Computed values

1. HfTaAsP in P-6m2: DFT-PBEsol formation energy -0.92 eV per atom
2. Mg6LaHf in P4/mmm: DFT (r2SCAN) resistivity at 300 K 29.3 μΩ cm
3. orthorhombic CdMg3O4 in #65: LC-ωPBE theoretical band gap 9.53 eV
4. tetragonal NiCoScB2 in #119: hybrid DFT (HSE06) theoretical band gap 0.00 eV
5. triclinic ZnAgCuSiSTe3 in #1: DFT (LDA) theoretical band gap 0.15 eV
6. L12 Ru3Nb, ε_biax = -1.6% in the (111) plane: DFT (r2SCAN) theoretical band gap 0.00 eV [expt.: unstrained Ru3Nb (phase not stated): band gap 0 eV (a metal, no gap)]
7. orthorhombic Cu2GeS2Se in #44: hybrid DFT (HSE06) formation energy -0.42 eV per atom
8. cubic K2RbP in #225: DFT-PBEsol mean electron effective mass 0.15 electron masses
9. monoclinic WLuBa2O6 in #12: DFT (r2SCAN) mean distance from the Ba site to its 5 nearest neighbours 2.945 Å
10. Cd3MgS2Te2 in P3m1, at 6 GPa: DFT-PBEsol volume 26.1 Å³ per atom
11. tetragonal InTi2NbB in #123, at the lattice parameters of HfTi2InB: DFT-PBEsol resistivity times mean free path, ρλ (along c) 11.12 10⁻¹⁶ Ω m²
12. trigonal In3PtPd2 in #164: r2SCAN+rVV10 density of states within about 0.2 eV of the Fermi level 0.309 states/eV per atom
13. orthorhombic lead(II) iodide in #62: DFT-PBEsol density 6.878 g/cm³, mean distance to the nearest neighbour 3.155 Å, lattice constant a 8.600 Å, lattice constant b 4.925 Å, lattice constant c 10.51 Å, mean distance from the I site to its first shell of neighbours 3.332 Å [expt.: PbI2 (P-3m1): density 6.2 g/cm³ (300 K)]
14. monoclinic AlZnCu4 in #12, ε_biax = -1.5% in the (100) plane: hybrid DFT (HSE06) theoretical band gap 0.00 eV
15. orthorhombic Ag2GeSe2Te in #44: hybrid DFT (HSE06) (remark: doubtful) theoretical band gap 0.38 eV
16. monoclinic Mg5CaSe6 in #12, under 2 GPa pressure: DFT (r2SCAN) lattice constant a 6.737 Å, lattice constant b 11.67 Å, lattice constant c 6.733 Å, density 4.227 g/cm³, mean distance to the nearest neighbour 2.688 Å, shortest distance from Mg to its first shell of neighbours 2.646 Å
17. hexagonal iron germanide, uniaxially strained by -3.6% along [1-100], zero transverse strain: DFT (r2SCAN) net magnetic moment 1.06 μB per atom [expt.: unstrained FeGe (B20, P213): saturation moment per atom 0.5 μB (bulk, field-saturated helimagnet)]
18. monoclinic SrAsH in #11, +1.6% (010) biaxial strain, out-of-plane dimension fixed: hybrid DFT (HSE06) (remark: without LO-TO splitting) highest zone-center phonon frequency 2004 cm⁻¹
19. tetragonal molybdenum monoboride in #141, ε_biax = -0.8% in the (100) plane: MACE-MPA-0 (machine-learned potential) energy relative to the unstrained cell 2.738 meV/atom, mean in-plane stress, positive in tension -5.307 GPa
20. orthorhombic AlIn3P3Sb in #25, ε_biax = +1% in the (100) plane: hybrid DFT (HSE06) (remark: without LO-TO splitting) highest zone-center phonon frequency 382 cm⁻¹
21. triclinic InMnAgTe3 in #1: DFT-PBEsol theoretical band gap 0.58 eV
22. orthorhombic cadmium selenide in #36: HISS volume 28.5 Å³ per atom [expt.: CdSe (P63mc): volume 28.05 Å³/atom (diffraction)]
23. tetragonal InSc2YN4 in #139: DFT (r2SCAN) (remark: doubtful: two programs disagree under PBEsol) hole mass (harmonic mean over directions) 0.537 m_e
24. rhombohedral Al2In3PSb4 in #160: DFT-PBEsol formation energy -0.11 eV per atom